Computed values

According to GGA-PBEsol, Mg2HgIn2Bi in Pm, #6 has a volume of 24.4 A^3/atom.
At the PET-MAD-S 1.6 (machine-learned potential) level, SnAs2S2Te2 in I-4m2, #119 shows a volume of 25.3 A^3/atom.
At the PET-OMat-S (machine-learned potential) level, ferroelectric LiNbO3 in R3c, #161 shows a volume of 11.1 A^3/atom. Experimentally, it has a volume of 10.62 Å³/atom (293 K, diffraction).
At the PBE+U level, ScNi2O4 in P-1 shows a volume of 9.9 A^3/atom.
According to rSCAN, Al3Pt in Pm-3m, #221 has a volume of 14.8 A^3/atom.
According to GGA-PBEsol, HfZr2NbN4 in Cmmm, #65 (+2.25% biaxial strain parallel to (001)) has a volume of 11.7 A^3/atom.
At the LDA level, ZrSi7C8 in P3m1, #156 shows a volume of 10.9 A^3/atom.
At the PET-OMAD-S (machine-learned potential) level, Mg2Cd4Se3Te3 in P3m1, #156 shows a volume of 30.6 A^3/atom.
According to GGA-PBEsol, GaAlSb2 in Cm has a volume of 29.0 A^3/atom.
At the GGA-PBE level, cubic SrTiO3 shows a volume of 12.2 A^3/atom. Experiment gives it a volume of 11.91 Å³/atom (diffraction).
According to GGA-PBEsol, Mn2AgAl in P4/mmm (spins alternating (001) planes) has a volume of 14.0 A^3/atom.
At the SCAN level, PbMg2SeTe2 in Imm2, #44 ([010] axis strained uniaxially by +2%) shows a volume of 35.2 A^3/atom.
At the PBE+D3(BJ) level, PbSiAs2 in R3m shows a volume of 28.4 A^3/atom.
According to PET-OMat-S (machine-learned potential), CoP in P63/mmc has a volume of 12.0 A^3/atom. In experiments on CoP (Pnma), the volume is 11.66 Å³/atom (diffraction).
According to PET-OMAD-S (machine-learned potential), GaSbP6 in R3m, #160 has a volume of 18.8 A^3/atom.
At the PBE+rVV10L level, B2 WMo (+0.75% biaxial strain parallel to (001)) shows a volume of 16.0 A^3/atom.